Simulation summary

With HSE, we obtain for 4H-ZnS [P63mc] a calculated band gap E_g of 3.41 eV. In experiments on it, the band gap is 3.85 eV (4H).

With HSE, we obtain for O3 W1 [#14] a calculated band gap E_g of 3.11 eV. Experimentally, O3 W1 (phase not stated) has a band gap of 2.8 eV (orthorhombic).

Calculations on Si1 Ta2 [#189] with r²SCAN yield a calculated band gap E_g of 0.00 eV. Experimentally, Si1 Ta2 (I4/mcm) has a band gap of 0 eV (metallic, no gap).

Calculations on Hf9 Hg1 Pb2 [#123] with r²SCAN yield a calculated band gap E_g of 0.00 eV.

Calculations on Na2Fe2GeO6 [P43] with r²SCAN+U yield a calculated band gap E_g of 3.39 eV.

With r²SCAN, we obtain for O6 Sn1 Tl2 Zn1 [#33] (no spin) a calculated band gap E_g of 0.43 eV.

With DD-r²SCANH with spin-orbit coupling, we obtain for Bi1 Hf2 In1 O8 [#3] a calculated band gap E_g of 3.70 eV.

Calculations on Al5 O9 Ti1 [#2] with r²SCAN yield a calculated band gap E_g of 0.47 eV.

With r²SCAN+rVV10, we obtain for I1 In1 Mg1 O6 [#150] a calculated band gap E_g of 2.45 eV.

With r²SCAN, we obtain for Al1 Hf5 Sn3 [#193] a calculated band gap E_g of 0.00 eV.

Calculations on In1 N1 S1 Zn1 [#29] with r²SCAN yield a calculated band gap E_g of 1.05 eV.

With HSE, we obtain for CF-type CaAl2O4 a calculated band gap E_g of 6.75 eV.

With DD-r²SCANH with spin-orbit coupling, we obtain for O4 Y2 [#152] a calculated band gap E_g of 6.92 eV.

With DD-RSH-CAM with spin-orbit coupling, we obtain for chalcopyrite BeGeAs2 a calculated band gap E_g of 1.19 eV.

Calculations on corundum-type In2O3 with G0W0 with spin-orbit coupling yield a calculated band gap E_g of 2.99 eV. In the lab, In2O3 (R-3c) shows a band gap of 3.0 eV (corundum type, approximate).

With HSE, we obtain for Ge1 O16 Sn7 [#71] a calculated band gap E_g of 2.84 eV.

With r²SCAN, we obtain for Li2Zn3O4 [P-4m2] a calculated band gap E_g of 1.99 eV.

Calculations on In4GaN5 [Cmc21] with HSE yield a calculated band gap E_g of 1.05 eV. Measurements on Ga0.2In0.8N (alloy, P63mc) find a band gap of 0.98 eV (film, 10 K, photoluminescence).

With DD-r²SCANH with spin-orbit coupling, we obtain for Cu2 S4 Si1 Sr1 [#152] a calculated band gap E_g of 3.51 eV. As measured, it has a band gap of 3.04 eV (powder, 295 K, diffuse reflectance).

Calculations on Cs1 Ge9 K3 [#107] with r²SCANh yield a calculated band gap E_g of 1.85 eV.

With HSE, we obtain for Mg2Zn2InNS4 [P3m1] a calculated band gap E_g of 0.00 eV.

With r²SCAN, we obtain for Ta4NiP [Pmc21] a calculated band gap E_g of 0.00 eV.

With HSE, we obtain for Ba7 O24 Pb4 Sr1 Ti4 [#166] a calculated band gap E_g of 2.40 eV.

With r²SCAN, we obtain for Be4 Ir1 Pt1 [#180] a calculated band gap E_g of 0.00 eV.